| Compound | Symmetry | Method | V/N [A^3/atom] | lab value |
|---|---|---|---|---|
| orthorhombic GeS | Pnma | rev-vdW-DF2 | 20.9 | volume = 20.54 Å³/atom (diffraction) |